First-principles data

1. MgZn2F6 [P-31m], at 16 GPa: r²SCAN+D4 (remark: without LO-TO splitting) highest Γ-point phonon frequency 577 cm^-1
2. MgMnC2O6 [R-3]: r2SCAN (remark: without LO-TO splitting) highest Γ-point phonon frequency 1441 cm^-1
3. polonium(IV) oxide (PoO2) [Fm-3m], +3% (001) biaxial strain: r2SCAN (remark: without LO-TO splitting) highest Γ-point phonon frequency 470 cm^-1
4. cubic Hf3N4 [I-43d], -3% uniaxial strain along [110]: r2SCAN (remark: without LO-TO splitting) highest Γ-point phonon frequency 713 cm^-1
5. YMgNO [Pmc2_1]: PBEsol (remark: without LO-TO splitting) highest Γ-point phonon frequency 524 cm^-1
6. Al2Pt2YMg [P-3m1]: PBEsol (remark: without LO-TO splitting) highest Γ-point phonon frequency 343 cm^-1
7. FePtNi [I4mm], +2.4% biaxial strain in the (110) plane: r2SCAN (remark: without LO-TO splitting) highest Γ-point phonon frequency 267 cm^-1
8. ordered NaMg0.5Cd0.5As [P-4m2]: PET-OMAD-S (machine-learned potential) (remark: without LO-TO splitting) highest Γ-point phonon frequency 265 cm^-1
9. rutile MgF2 [P42/mnm]: PBEsol (remark: without LO-TO splitting) highest Γ-point phonon frequency 507 cm^-1 [measured: highest zone-centre phonon 515 cm⁻¹ (polarized Raman scattering at room temperature)]
10. IrPb2O3 [Immm]: HSEsol (remark: without LO-TO splitting) highest Γ-point phonon frequency 807 cm^-1
11. SnBiO2Cl [I4mm]: r²SCAN+rVV10 (remark: without LO-TO splitting) highest Γ-point phonon frequency 447 cm^-1
12. ordered Zn0.5Hg0.5Se0.5Te0.5 [P3m1], +3% (001) biaxial strain: PBEsol (remark: without LO-TO splitting) highest Γ-point phonon frequency 210 cm^-1
13. BaCuGa [P-6m2]: r2SCAN (remark: without LO-TO splitting) highest Γ-point phonon frequency 159 cm^-1
14. MgB2SeS3 [Cm], +2.25% biaxial strain in the (100) plane, other dimensions held: HSE06 (remark: without LO-TO splitting) highest Γ-point phonon frequency 783 cm^-1
15. ordered Sr0.5Ca0.5Cd [Fm-3m]: r2SCAN (remark: without LO-TO splitting) highest Γ-point phonon frequency 151 cm^-1
16. La2MgSiO6 [C2/m]: PBEsol (remark: without LO-TO splitting) highest Γ-point phonon frequency 756 cm^-1
17. GaRbH4 [F-43m]: r2SCAN (remark: without LO-TO splitting) highest Γ-point phonon frequency 1868 cm^-1
18. ScRbS2 [P6_3/mmc]: r2SCAN (remark: without LO-TO splitting) highest Γ-point phonon frequency 369 cm^-1
19. GaHg2AgS4 [I-42m], +1% (001) biaxial strain: r2SCAN (remark: without LO-TO splitting) highest Γ-point phonon frequency 332 cm^-1
20. Bi2MgTe4 [R-3m]: HSE06+D3 (remark: without LO-TO splitting) highest Γ-point phonon frequency 219 cm^-1
21. CoLi3O4 [Cmmm]: r2SCAN (remark: not the ground state; without LO-TO splitting) highest Γ-point phonon frequency 671 cm^-1
22. B4PAsSb2 [Pmm2], at 4 GPa: PBEsol (remark: without LO-TO splitting) highest Γ-point phonon frequency 720 cm^-1
23. ordered GaAs0.25Sb0.75 [R3m]: PBEsol (remark: without LO-TO splitting) highest Γ-point phonon frequency 247 cm^-1
24. ordered Cd0.5Hg0.5S0.25Se0.75 [P3m1]: PBEsol (remark: without LO-TO splitting) highest Γ-point phonon frequency 254 cm^-1